{"compound": "TiNb3Co7Pt", "space_group": "R3m", "method": "PET-OMat-S (machine-learned potential)", "V/N [Å3/atom]": 13}
{"compound": "Mg3Cd3S4Se2", "space_group": "P3m1", "system": "+1.5% biaxial strain in the (0001) plane", "method": "DFT (PBEsol)", "V/N [Å3/atom]": 25}
{"compound": "Sr6SnO8", "space_group": "Fm-3m, cubic", "method": "rigid-ion Morse (force field)", "V/N [Å3/atom]": 18}
{"compound": "Cr2Al9", "space_group": "P2_1/c, monoclinic", "method": "SevenNet-0 (machine-learned potential)", "V/N [Å3/atom]": 15}
{"compound": "HfRh", "space_group": "Pmma, orthorhombic", "method": "HSE06 hybrid DFT", "V/N [Å3/atom]": 17, "experiment": "HfRh (Pm-3m): volume 16.80 Å³/atom (diffraction)"}
{"compound": "Sr3Ir7Cu2", "space_group": "R-3m", "system": "at 2.5 GPa", "method": "DFT (PBEsol)", "V/N [Å3/atom]": 17}
{"compound": "RhPtAl2", "space_group": "P4/mmm, tetragonal", "method": "LAK", "V/N [Å3/atom]": 14}
{"compound": "Zn3MgO", "space_group": "Pm-3m", "method": "OFR2", "V/N [Å3/atom]": 15}